DFT results

Compound	Space group	Theory	Result	experimental value
ThCo2Si2	I4/mmm	r²SCAN	E_AFM − EFM at the same geometry 9.5 meV per magnetic atom; Δ(E_AFM − EFM) per +1% volumetric strain -1.05 meV per magnetic atom; relative volume excess of the ferromagnetic state over the antiparallel spin state -0.27 %; ratio of magnetic moment magnitudes, parallel to antiparallel spin order 1.02	-
RaBa2Sb2	Pnma	HSE	calculated direct band gap 1.00 eV	-
ZrO2	I41/acd	r²SCAN	net magnetization 0.00 μB/atom	-
NiAcO3	Pm-3m	r²SCAN	mass density 9.40 g/cm3; signed distance to the hull of all other phases (positive above) -132 meV/atom; crystal binding energy relative to isolated atoms 5.82 eV per atom; D(EF) 0.11 per eV per atom	-
CaGeOsO5	C2/c	r²SCAN	net magnetization 0.00 μB/atom	-
As	Pm-3m	r2SCAN+rVV10	atomic volume 19.6 Å³ per atom	As (R-3m): volume = 21.53 Å³/atom (diffraction)
cubic perovskite TlMnCl3	Pm-3m	r2SCAN linear response, Monte Carlo	T_N (linear response) 162 K	TlMnCl3 (phase not stated): Néel temperature = 113 K (neutron diffraction)
Cs2KYCl6	Fm-3m	HSE	atomic volume 35.8 Å³ per atom	-